Computed values

EAM (force field) run on W in Fm-3m finished: atomic volume = 17.5 A^3/atom; vs experiment: W (Im-3m): volume 15.85 Å³/atom (298 K, diffraction)
DFT-PBEsol run on Sn2SSe, sheet, on the lattice of Ge2SSe finished: VBM depth below vacuum = 4.21 eV
DFT-PBE run on Mo₂GeSi₃ in Amm2, same cell size and shape as Ta₂GeSi₃ finished: mean density of states in a window of roughly ±0.2 eV centred on E_F = 0.155 states/eV per atom
PET-OMat-S (machine-learned potential) run on magnesium mercury selenide MgHgSe₂ in R3m, (101̄0) biaxial strain, ε = +2% finished: atomic volume = 29.4 A^3/atom
PET-OMat-S+D3(BJ) (machine-learned potential) run on indium gallium nitride In₂Ga₃N₅ in R3m finished: elastic stiffness constant C44 = 67.71 GPa, Poisson's ratio ν_H in the Hill approximation = 0.274, Vickers hardness H_V from an empirical formula = 11.92 GPa, aggregate compressional wave velocity V_P = 6.287 km s⁻¹, polycrystalline transverse sound velocity = 3.509 km s⁻¹, θ_D from elastic constants = 492.4 K
DFT-PBEsol run on intermetallic NbW₃ in P4/mmm finished: crystal density = 16.65 g cm⁻³, nearest-neighbor distance averaged over all atoms = 2.753 Å, lattice parameter a = 4.495 Å, cell length c = 3.179 Å, average of the 8 shortest interatomic distances from the W site = 2.753 Å
HSE06+D3(BJ) run on Al₂NP in P4̄m2 finished: theoretical band gap = 0.00 eV
PBE+D3 run on alpha-NaAlO₂, under uniaxial strain of +0.5% in the [11̄00] direction finished: strain energy = 0.221 meV/atom, uniaxial normal stress (compression negative) = 1.496 GPa